Calculated properties

wurtzite boron phosphide (P6$_3$mc, no. 186), at a pressure of 4 GPa / PBE+D3 / calculated direct gap E$_g$,dir: 2.784 eV; vs experimental value: BP (F-43m): smallest direct gap 4.25 eV (film, photo- and electroreflectance)
delafossite copper aluminum oxide (R$\bar{3}$m, no. 166) / GW (G0W0 from PBE) / calculated direct gap E$_g$,dir: 3.510 eV
Ga1 N3 Sc1 Y1 (P3m1, no. 156) / LDA / calculated direct gap E$_g$,dir: 1.711 eV
Al1 N3 Sc2 (P$\bar{3}$m1, no. 164) / revTPSS / calculated direct gap E$_g$,dir: 1.851 eV
Cd1 Mg1 Se2 (R$\bar{3}$m, no. 166), cell parameters taken from MgZnSe$_2$ / HSE06 / calculated direct gap E$_g$,dir: 1.850 eV
antifluorite potassium telluride, +2% biaxial strain in (001), no Poisson relaxation / GW (G0W0 from PBEsol) / calculated direct gap E$_g$,dir: 3.584 eV
Ga1 N2 Sc1 (P3m1, no. 156) / HSE06 / calculated direct gap E$_g$,dir: 3.563 eV
antifluorite Li2Se (Fm-3m), +1% uniaxial strain along [111] / GW (G0W0 from PBE) / calculated direct gap E$_g$,dir: 5.040 eV
silicon carbide (Imm2, no. 44) / PBEsol / calculated direct gap E$_g$,dir: 1.494 eV; vs experimental value: SiC (3C, F-43m): smallest direct gap 6.0 eV (298 K)
Mg1 O2 Zn1 (P3m1, no. 156) / HSE06@PBE / calculated direct gap E$_g$,dir: 3.593 eV; vs experimental value: Mg1 O2 Zn1 (alloy, P63mc): band gap 4.5 eV (film)
cubic BaF2 (Fm-3m) / PBEsol / calculated direct gap E$_g$,dir: 6.952 eV; vs experimental value: smallest direct gap 11.0 eV (fluorite, single crystal, Γ15-Γ1 interband transition, above exciton peak, reflection spectra)
Al1 Ga1 N2 (R$\bar{3}$m, no. 166) / PBEsol / calculated direct gap E$_g$,dir: 2.747 eV
rhombohedral barium titanate, +3% uniaxial strain parallel to [0001] / PBE / calculated direct gap E$_g$,dir: 2.855 eV; vs experimental value: unstrained BaTiO3 (tetragonal, P4mm): smallest direct gap 3.13 eV (single crystal, 298 K, from k^2 extrapolation, optical absorption edge)
AlB2N3 (I-4m2) / HSE06@PBE / calculated direct gap E$_g$,dir: 5.015 eV
2H-tin disulfide, biaxially strained by -1% in the (0001) plane / GW (G0W0 from PBEsol) / calculated direct gap E$_g$,dir: 2.568 eV; vs experimental value: unstrained SnS2 (CdI2 type (C6), P-3m1): smallest direct gap 2.88 eV (direct transition, optical absorption)
antifluorite sodium telluride, -3% uniaxial strain parallel to [001] / GW (G0W0 from PBE) / calculated direct gap E$_g$,dir: 3.475 eV
wurtzite AlN (P63mc), at 4 GPa / GW (G0W0 from PBE) / calculated direct gap E$_g$,dir: 5.989 eV; vs experimental value: AlN (P63mc) at ambient pressure: band gap 6.0 eV (direct)
half-Heusler TiNiGe (F-43m) / r2SCAN+rVV10 / calculated direct gap E$_g$,dir: 1.605 eV
O2 Rb1 Tl1 (R$\bar{3}$m, no. 166) / GW (G0W0 from PBE) / calculated direct gap E$_g$,dir: 1.938 eV
Cd1 Hg1 S2 (P3m1, no. 156) / RPBE / calculated direct gap E$_g$,dir: 0.545 eV
Al2 Ga1 N3 (P$\bar{3}$m1, no. 164) / GW (G0W0 from PBE) / calculated direct gap E$_g$,dir: 5.463 eV; vs experimental value: Al2 Ga1 N3 (alloy, P63mc): band gap 4.87 eV (film, optical transmittance and reflectance)
rock salt sodium bromide, biaxially strained by +3% in the (111) plane / WC / calculated direct gap E$_g$,dir: 3.810 eV; vs experimental value: unstrained NaBr (NaCl structure, Fm-3m): band gap 7.5 eV (approximate value)
ringwoodite (magnesium orthosilicate) / revTPSS / calculated direct gap E$_g$,dir: 4.989 eV; vs experimental value: Mg2SiO4 (forsterite, Pnma): band gap 8.7 eV (300 K, normal-incidence specular reflectance)
C1 N1 Na1 O1 (R3m, no. 160), at a pressure of 2 GPa / GW (G0W0 from PBE) / calculated direct gap E$_g$,dir: 7.970 eV
Mg1 Pb1 Se2 (R$\bar{3}$m, no. 166) / GW (G0W0 from PBEsol) / calculated direct gap E$_g$,dir: 1.497 eV
BeZnSe2 (R3m), +1.5% biaxial strain in the (0001) plane, other dimensions held / HSE06@PBE / calculated direct gap E$_g$,dir: 3.290 eV
Ga1 In2 P3 (P3m1, no. 156) / HSE03 / calculated direct gap E$_g$,dir: 1.262 eV
B1 cesium chloride / PBE / calculated direct gap E$_g$,dir: 4.864 eV; vs experimental value: CsCl (Pm-3m): band gap 8.1 eV
C (Fd-3m), +1.6% uniaxial strain along [001] / PBE0 / calculated direct gap E$_g$,dir: 7.549 eV; vs experimental value: unstrained C (diamond, Fd-3m): smallest direct gap 7.3 eV (Γ25'v to Γ15c)
CaMg2As2 (P-3m1), +0.75% biaxial strain in the (0001) plane / HSE06@PBE / calculated direct gap E$_g$,dir: 2.294 eV
Ga1 N4 Sc1 Y2 (R$\bar{3}$m, no. 166), cell parameters taken from Y$_2$ScInN$_4$ / PBEsol / calculated direct gap E$_g$,dir: 1.415 eV
antifluorite rubidium selenide, biaxially strained by -1.2% in the (001) plane / HSE06@PBE / calculated direct gap E$_g$,dir: 2.995 eV